DFT results

InAlAs2 (space group R3m) was studied in HSE06, where its calculated band gap equals 1.32 eV.
TlSc₅S₈ (space group C2/m, #12) was studied in HSE06, where its calculated band gap equals 2.41 eV.
In the lab, BaTa2O6 (orthorhombic) shows a band gap of 4.1 eV. Within HSE06, BaTa2O6 (space group P-31m) is found to have a calculated band gap of 5.97 eV.
Within HSE06, ordered In₀.₅Al₀.₅Br₂ (space group I4₁/a, #88) is found to have a calculated band gap of 4.02 eV.
MgSn2Cl6 (space group R3) was studied in HSE06, where its calculated band gap equals 4.59 eV.
Within r²SCAN, LaSeS (space group C2/m, #12) is found to have a calculated band gap of 1.61 eV.
RbTl₂SbF₆ (space group Cm, #8) was studied in HSE06, where its calculated band gap equals 4.51 eV.
TlCuS (space group Pnma, #62) was studied in HSE06, where its calculated band gap equals 0.48 eV.
Within HSE06, LiNbO3-type LiOsO₃ is found to have a calculated band gap of 1.67 eV.
Within HSE06, LiMnFeF₆ (space group R3, #146) is found to have a calculated band gap of 3.36 eV.
Li2MnN (space group P6/mmm) was studied in r²SCAN, where its calculated band gap equals 0.00 eV.
Within r2SCANh, Ra₂AcSbO₆ (space group I4/m, #87) is found to have a calculated band gap of 5.10 eV.
Na2La2ZnO5 (space group P3m1) was studied in HSE06, where its calculated band gap equals 3.52 eV.
Within HSE06, LaPdSb (space group F4̄3m, #216) is found to have a calculated band gap of 0.60 eV.
ZnNi₂TeO₆ (space group R3, #146) was studied in HSE06, where its calculated band gap equals 3.02 eV.
Pb₂Bi₂Se₅ (space group P3̄m1, #164) was studied in HSE06, where its calculated band gap equals 0.92 eV.
Rb₂Bi₂(SeO₃)₃F₂ (space group Cm, #8) was studied in HSE06, where its calculated band gap equals 4.62 eV.
As measured, Ag2Se (P212121) has a band gap of 0.08 eV (293 K). Within HSE06, Ag₂Se (space group P42₁2, #90) is found to have a calculated band gap of 0.70 eV.
Within HSE06, CeSeSI₂ (space group C2/m, #12) is found to have a calculated band gap of 1.60 eV.
Within HSE06, Cs₂GeF₆ (space group P4₂/mnm, #136) is found to have a calculated band gap of 7.92 eV.
RbV₂HTe₂ (space group P4/mmm, #123) was studied in r²SCAN, where its calculated band gap equals 0.21 eV.
In the lab, CuBS2 (I-42d) shows an optical gap of 3.61 eV (at an unstated temperature, by diffuse reflectance, on a powder). CuBS2 (space group I-42d) was studied in HSE06, where its calculated band gap equals 2.75 eV.
CsKGe2I6 (space group R3) was studied in HSE06, where its calculated band gap equals 1.49 eV.
Within HSE06, LuSbO₄ (space group C2/c, #15) is found to have a calculated band gap of 3.97 eV.
Li4InSbO6 (space group C2) was studied in r²SCAN, where its calculated band gap equals 3.83 eV.
LiPt₂Se₃ (space group R3̄m, #166) was studied in HSE06, where its calculated band gap equals 1.25 eV.
Within HSE06, Cu₃TaTe₄ (space group P4̄3m, #215) is found to have a calculated band gap of 1.72 eV.
RbClO₃ (space group R3m, #160) was studied in HSE06, where its calculated band gap equals 6.88 eV.
Gd₂Pt₅S₈ (space group P4̄m2, #115) was studied in r²SCAN, where its calculated band gap equals 0.60 eV.
Y₂PtSi₃ (space group P6/mmm, #191) was studied in r²SCAN, where its calculated band gap equals 0.00 eV.
LaICl₃ (space group P2₁/m, #11) was studied in DD-r2SCANH with spin-orbit coupling, where its calculated band gap equals 2.90 eV.
As measured, SrP2O6 (amorphous) has an optical gap of 6.8 eV (metaphosphate glass, thin sample, edge at 180 nm, VUV transmission edge). Within DD-r2SCANH with spin-orbit coupling, SrP2O6 (space group Cc) is found to have a calculated band gap of 9.76 eV.